tetragonal FePt$_{2}$Hg in P4/mmm, neutral missing Pt atom (V$_\text{Pt}$), 32 atoms per supercell, pure elements as reference
functional: DFT-PBE
E$_{form}$: 1.37 eV

rhombohedral strontium subnitride in R$\bar{3}$m, substitutional B on the N site (B$_\text{N}$), 25% B doping
functional: r2SCAN+D4
DOS within ~0.4 eV of E$_{F}$: 0.633 states/eV per atom

(100)-oriented double perovskite Sr2CoReO6 surface, 8.4 Å thick layer
functional: DFT-PBE
remark: not the ground state
magnetic moment: 0.20 μB per atom

orthorhombic ScBiO$_{2}$Se in Cmcm
functional: DFT-PBE
cell volume per atom: 17.7 Å³/atom

LiNO2 (110) surface in No. 44, 13.9 Å thick layer
functional: HSE06@PBE
theoretical lowest direct band-gap energy E$_{dir}$: 4.039 eV

rhombohedral HfTiC$_{2}$ in R$\bar{3}$m, neutral missing Ti atom (V$_\text{Ti}$), 28 atoms per supercell, pure elements as reference
functional: DFT-PBEsol
E$_{form}$: 9.32 eV

(10$\bar{1}$0)-oriented Fe2P-type Pt$_{2}$Ge surface, 11.7 Å thick film
functional: DFT-PBEsol
E$_{surf}$: 1.58 J/m2

orthorhombic HfSnSi$_{2}$O$_{8}$ in Immm
functional: DFT-PBEsol
average nearest-neighbor distance around Hf (CN = 6): 2.043 Å

trigonal Pt$_{3}$TeSe$_{5}$ in P3m1, substitutional Cl on the Se site (Cl$_\text{Se}$) (site 4 of 5), 5% Cl doping
functional: r2SCAN+D3(BJ)
a: 3.789 Å
cell length c: 15.55 Å
mean dopant–neighbour distance over the 3 closest atoms: 2.587 Å
volume change per atom: 0.275 %

(001)-oriented monoclinic W$_{5}$Mo$_{2}$ surface in C2/m, 10.5 Å thick film
functional: PET-OMat-S (machine-learned potential)
E$_{surf}$: 3.23 J/m2

(10$\bar{1}$1)-oriented rhombohedral silver surface in R$\bar{3}$m, 7.4 Å thick film
functional: SCC-DFTB (tight binding)
E$_{surf}$: 1.11 J/m2
measured: Ag (Fm-3m): mean surface energy 1.14 J/m² (crystal-vapour)

monoclinic CsRbSnBr$_{3}$I$_{3}$ in C2
functional: DFT-PBE
remark: doubtful
hole eff. mass (directional harmonic avg.): 0.662 mₑ

(001)-oriented orthorhombic Ti$_{2}$Pd$_{3}$ surface in Cmcm, 9.3 Å thick film
functional: rev-vdW-DF2
E$_{vac}$ − E$_{F}$: 4.34 eV

rhombohedral AlBAs$_{2}$ in R3m, neutral missing As atom (V$_\text{As}$) (next to 1 B), 28-atom host supercell
functional: DFT (LDA)
greatest distance moved by any host atom: 0.472 Å

Pt3NiGeSi3 in Pm, In substituting for Si (next to 2 Ge, 1 Ni and 5 Pt), 1 in 12
functional: DFT-r2SCAN
DOS within ~0.4 eV of E$_{F}$: 0.247 states/eV per atom

Sb4SSeTe4 in P1, neutral Se self-interstitial, 30-atom cell, μ_i = μ_i(pure element)
functional: DFT (LDA)
remark: doubtful: it includes the strain energy of another functional's geometry
E$_{form}$: 1.27 eV

α-quartz silica, neutral missing Si atom (V$_\text{Si}$), 27-atom simulation cell, O-rich chemical potentials
functional: DFT-PBEsol
E$_{form}$: 7.69 eV

hexagonal hafnium diselenide in P6$_{3}$/mmc, two-dimensional structure, 4-layer-thick film
functional: DFT (LDA)
remark: doubtful: the gap is so narrow that the bands may be crossed or inverted
theoretical lowest direct band-gap energy E$_{dir}$: 0.762 eV
measured: bulk HfSe2 (1T, P-3m1): smallest direct gap 2.02 eV (reflectivity)

Janus SnSSe in P3m1, sheet, 3 layers
functional: PBE+D3(BJ)
electron effective mass m*: 0.36 mₑ

(10$\bar{1}$0)-oriented hexagonal SnGe surface in P6$_{3}$/mmc, 10.7 Å thick film
functional: PET-OMat-S (machine-learned potential)
E$_{surf}$: 0.37 J/m2

SiGe in P3m1, (11-20) surface, 4.0 Å film, hydrogen-capped
functional: DFT-PBE
E$_{surf}$ with the bulk solid and H$_{2}$ molecules as reference states: 0.211 J/m2

(100)-oriented tetragonal SiGeO$_{4}$ surface in P$\bar{4}$2$_{1}$m, 4.4 Å thick film
functional: DFT-PBE
E$_{surf}$: 0.21 J/m2

NbMoReS6 in Cm, sheet, 3 layers
functional: PBE+D3(BJ)
remark: doubtful
CBM depth below vacuum: 4.47 eV

Al3InP4 in P-43m
functional: DFT-PBE
polycrystalline shear wave velocity: 3.752 km s⁻¹
Debye temperature (elastic): 442.7 K

orthorhombic Sb$_{4}$S$_{3}$Se$_{3}$ in Pmc2$_{1}$, substitutional As on the Se site (As$_\text{Se}$) (5-fold site), 1 of 12 replaced
functional: revPBE+D3(BJ)
remark: doubtful: the moment doesn't fit the electron count, so bands are partly filled on this k-mesh
total spin moment per cell: 0.699 μ_B
largest single-site spin moment (m$_{max}$): 0.280 μ_B

anti-CdI2-type CTa$_{2}$, neutral missing Ta atom (V$_\text{Ta}$), 27-atom host supercell
functional: WC
DOS within ~0.4 eV of E$_{F}$: 0.444 states/eV per atom

In2O3 in C2/c
functional: DFT-r2SCAN
remark: doubtful: it includes the strain energy of another functional's geometry
heat of formation: -1.61 eV per atom
measured: In2O3 (Ia-3): formation enthalpy -221.3 kcal/mol (298 K)

(0001)-oriented rhombohedral GaInO$_{3}$ surface in R$\bar{3}$, 18.8 Å thick film
functional: DFT-PBE
remark: doubtful: it includes the strain energy of another functional's geometry
E$_{surf}$: 1.03 J/m2

rhombohedral W$_{4}$Se$_{7}$S in R3m
functional: r2SCAN+D3(BJ)
electron effective mass m*: 0.54 mₑ

monoclinic W$_{2}$MoS$_{3}$Se$_{3}$ in Cm
functional: optB88-vdW
remark: doubtful
electron effective mass m*: 0.56 mₑ

monoclinic ZrMo$_{2}$S$_{6}$ in Cm
functional: DFT-PBE
DOS within ~0.2 eV of E$_{F}$: 0.604 states/eV per atom

(11$\bar{2}$0)-oriented rhombohedral Cd$_{2}$Zn$_{3}$S$_{3}$Te$_{2}$ surface in R3m, 6.3 Å thick film
functional: DFT-PBE
mean nearest-neighbour distance: 2.453 Å
z$_{max}$ − z$_{min}$ of the slab's atomic positions: 5.170 Å
shortest interatomic contact: 2.283 Å